formula & symmetry & experiment & method & result \\
\hline
ordered Sn$_{0.75}$Ge$_{0.25}$O$_2$ & C2/c & - & HSE06 & calculated direct band gap 3.25 eV; calculated band gap in the presence of spin-orbit coupling 3.26 eV \\
inverse spinel magnesium ferrite & Imma & MgFe2O4 (alloy, Fd-3m): shear modulus 80.1 GPa (ultrasonics at 300 MPa) & r2SCAN & shear modulus G 82 GPa; Young's modulus 215 GPa \\